LDA gives SbF3 (P6_3) (4 GPa) a calculated minimum direct band gap of 4.509 eV. HSE predicts that β-MoSi2 ((10-10) in-plane biaxial strain of +0.8%) has a calculated minimum direct band gap of 1.133 eV, a strain energy per atom of 2.732 meV/atom and a mean in-plane stress σ∥ (positive = tensile) of 4.280 GPa. PBE0 gives MgPb3Sn2Te6 (P3m1) a calculated minimum direct band gap of 1.345 eV. HSE06+D3 gives C2H12Ga2N2 (P2_1/c) (1 GPa) a calculated minimum direct band gap of 6.034 eV. HSE gives GaAlBP3 (Imm2) (lattice parameters set to InAlBP3 values) a calculated minimum direct band gap of 1.851 eV. GW (G₀W₀@r2SCAN) gives Hf2RuPdBi2 (I-42d) a calculated minimum direct band gap of 0.469 eV. LDA predicts that C10H8N2Se2 (P21/c) (on the lattice of C10H8N2S2) has a calculated minimum direct band gap of 2.554 eV. r²SCAN predicts that Ag2CdSiSe2Te2 (C2) has a calculated minimum direct band gap of 0.774 eV. Experimentally, MgTe (P63mc) has a band gap of 3.49 eV (β, wurtzite, direct). GGA-PBEsol gives wurtzite MgTe a calculated minimum direct band gap of 2.386 eV. revM11 gives MgZn3Hg2Te6 (C2) (+1.6% biaxial strain in the (001) plane) a calculated minimum direct band gap of 5.473 eV. As measured, Nb2O5 (orthorhombic T-phase, Pbam) at ambient pressure has a band gap of 3.42 eV (powder, UV-vis spectroscopy). GW (G₀W₀@HSE06) gives Nb2O5 (P-1) (at 12 GPa) a calculated minimum direct band gap of 3.853 eV. Measurements on Kr (solid, Fm-3m) at ambient pressure find a band gap of 11.61 eV. LDA predicts that Kr (Fm-3m) (at 6 GPa) has a calculated minimum direct band gap of 7.346 eV. In experiments on unstrained GaS (P63/mmc), the smallest direct gap is 2.83 eV (single crystal, 298 K, E0 reflection peak at zone centre, possibly excitonic, same for both polarizations). LC-ωPBE predicts that beta-GaS (P63/mmc) (+4.5% shear strain between [11-20] and [1-100]) has a calculated minimum direct band gap of 7.693 eV. CAM-B3LYP gives Mg6TiO8 (Fm-3m) a calculated minimum direct band gap of 8.828 eV. SCAN0 predicts that Ca3HfMn2O9 (P-3m1) (lattice parameters set to Sr3HfMn2O9 values) has a calculated minimum direct band gap of 4.400 eV and a maximum spin magnetic moment on a single atom of 2.870 μ_B. In the lab, Li3Sb (Fm-3m) shows a smallest direct gap of 3.1 eV (film, optical). GW (G₀W₀@PBEsol) gives hexagonal Li3Sb ((0001) in-plane biaxial strain of +3.6%) a calculated minimum direct band gap of 2.500 eV. RS-DDH gives ordered Zn0.5Cd0.5Te (P-4m2) (+1.5% strain applied along the [110] axis) a calculated minimum direct band gap of 1.529 eV. evGW0@r2SCAN gives Cd3Y2O6 (R3m) a calculated minimum direct band gap of 2.147 eV. HSE predicts that BaCaNH (P6_3mc) (uniaxial [0001] strain of +2.4%, laterally clamped) has a calculated minimum direct band gap of 2.767 eV, a strain energy per atom of 2.394 meV/atom and a longitudinal stress in uniaxial tension (+) or compression (−) of 1.700 GPa. rev-vdW-DF2 predicts that HfSn2PtS8 (P3m1) ((0001) plane strained biaxially by +3.6%, remaining dimensions unchanged) has a calculated minimum direct band gap of 1.294 eV. ωB97X predicts that TlMgBiI6 (P312) has a calculated minimum direct band gap of 7.345 eV. HSE gives Sr3SnTe4 (Pmm2) (+2% strain applied along the [001] axis) a calculated minimum direct band gap of 1.312 eV, a strain energy per atom of 1.825 meV/atom and a longitudinal stress in uniaxial tension (+) or compression (−) of 0.817 GPa. PBE0 gives LuTaSe4 (P2/c) a calculated minimum direct band gap of 1.874 eV and a median of the optical transition energies of 4.881 eV. TASK predicts that CN (Pnnm) (at 16 GPa) has a calculated minimum direct band gap of 5.303 eV. mBJ predicts that BaCu2O2 (I4_1/amd) has a calculated minimum direct band gap of 1.628 eV. HSE06+D3 gives Bi5SbS4Te5 (P3m1) ((0001) in-plane biaxial strain of +1%) a calculated minimum direct band gap of 0.603 eV, a strain energy per atom of 1.478 meV/atom and a mean in-plane stress σ∥ (positive = tensile) of 0.837 GPa. HSE gives NaScTe2 (R-3m) a calculated minimum direct band gap of 2.173 eV and a median of the optical transition energies of 4.644 eV. HSE predicts that cubic double perovskite Sr2AlNbO6 ((001) plane strained biaxially by +3%, remaining dimensions unchanged) has a calculated minimum direct band gap of 4.434 eV, a strain energy per atom of 25.84 meV/atom and a mean in-plane stress σ∥ (positive = tensile) of 10.83 GPa. LDA predicts that C6H5NO3 (P21/m) (at 1 GPa) has a calculated minimum direct band gap of 2.764 eV. GGA-PBEsol predicts that SrCaS2O8 (R-3) (-0.8% uniaxial strain along [0001]) has a calculated minimum direct band gap of 6.100 eV. HSE06+D3(BJ) predicts that SeO2 (P4_2/mnm) (remark: doubtful) has a calculated minimum direct band gap of 1.270 eV. LDA gives a two-dimensional crystal of ZrSe2 (lattice parameters set to ZrS2 values) (remark: doubtful: the gap is so narrow that the bands may be crossed or inverted) a calculated minimum direct band gap of 0.992 eV.